Sn₂Rh in I4/mcm, no. 140, under biaxial strain of -1% in the (001) plane by r²SCAN+D3(BJ) → volume 19 Å³ per atom [observed: unstrained Sn2Rh (I4/mcm): volume 19.37 Å³/atom (diffraction)]